Calculated properties

In the lab, unstrained IRb (rocksalt, Fm-3m) shows a band gap of 6.1 eV. We ran HSE06@PBE on CsCl-type IRb (Pm3̄m) (-1% (001) biaxial strain) and found that its calculated minimum vertical band gap is 4.781 eV. In the lab, CdO6Rb2Se2 (R-3m) shows a band gap of 4.75 eV (powder, UV-vis diffuse reflectance). We ran DFT-PBEsol on CdO₆Rb₂Se₂ (R3̄m) and found that its calculated minimum vertical band gap is 3.946 eV. When unstrained LiO3Ta (R3c) is measured, the smallest direct gap is 4.9 eV (298 K). We ran HSE06@PBE on ferroelectric LiO₃Ta (R3c) (+2.4% (112̄0) biaxial strain) and found that its calculated minimum vertical band gap is 5.460 eV. As measured, N4Si3 (cubic spinel, Fd-3m) has a band gap of 4.8 eV (powder, soft X-ray absorption and emission spectroscopy). When beta-N₄Si₃ (P63 starting geometry) is calculated with PBE+D3(BJ), the calculated minimum vertical band gap is 4.542 eV. We ran GW (G0W0@PBEsol) on O₈SiZr₃ (P4̄3m) (fixed Zr₃TiO₈ cell) and found that its calculated minimum vertical band gap is 5.612 eV. When O₄ScTa (Cmmm) is calculated with GW (G0W0@LDA), the calculated minimum vertical band gap is 4.318 eV. We ran GW (G0W0@PBE) on Al₃As₂P (Imm2) (+2% [100] uniaxial strain, lateral dimensions fixed) and found that its calculated minimum vertical band gap is 2.368 eV. When WMoO6 (Amm2) is calculated with DFT-PBEsol, the calculated minimum vertical band gap is 1.399 eV. We ran DFT-r2SCAN on AlLa₂O₆Sc (P4/mmm) (at 6 GPa) and found that its calculated minimum vertical band gap is 3.414 eV. We ran DFT-HSE06 on InN₄ScY₂ (I4̄m2) (+4.5% (001) biaxial strain) and found that its calculated minimum vertical band gap is 1.850 eV. We ran HSE06@PBE on MgBe2N2 (P-3m1) and found that its calculated minimum vertical band gap is 6.536 eV. When BrMg₂P (P6̄m2) (under +3% shear between [11̄00] and [112̄0]) is calculated with HSE06@PBE, the calculated minimum vertical band gap is 1.603 eV. Experiment gives OZn (P63mc) a band gap of 3.2 eV (bulk). We ran PBE+D3(BJ) on OZn and found that its calculated minimum vertical band gap is 0.791 eV. When a two-dimensional structure of MoTe₂ is calculated with WC, the calculated minimum vertical band gap is 1.179 eV. When AlIn₃N₄ (Pm) (+0.75% (100) biaxial strain) is calculated with optB88-vdW, the calculated minimum vertical band gap is 0.410 eV. When cubic perovskite BiAlO3 (Pm-3m) (started as R-3m) is calculated with HSE06@PBE, the calculated minimum vertical band gap is 3.042 eV. When Mo₃Se₈W (P6̄m2) (under +1.5% shear between [0001] and [112̄0]) is calculated with vdW-DF-cx, the calculated minimum vertical band gap is 1.371 eV. We ran DFT (LDA) on Zr3HfO8 (P4/mmm) and found that its calculated minimum vertical band gap is 3.398 eV. We ran DFT-PBEsol on Ga₃N₆Sc₂Y (P3m1) (at 9 GPa) and found that its calculated minimum vertical band gap is 1.222 eV. When Hf₂O₆PbSn (Amm2) is calculated with DFT-PBE, the calculated minimum vertical band gap is 2.460 eV. We ran DFT-PBE on CdS₄SeZn₄ (R3m) (under +2.25% shear between [11̄00] and [0001]) and found that its calculated minimum vertical band gap is 0.685 eV. We ran DFT (LDA) on Ba₃O₉SnTa₂ (P3̄m1) and found that its calculated minimum vertical band gap is 1.482 eV. We ran DFT-PBE on Ge₂SbScTe₅ (P3m1) and found that its calculated minimum vertical band gap is 0.421 eV. In experiments on Ga2Se4Zn (I-4), the band gap is 2.2 eV (defect chalcopyrite, 298 K, approximate). We ran DFT-PBE on defect chalcopyrite Ga₂Se₄Zn (I4̄) and found that its calculated minimum vertical band gap is 1.381 eV.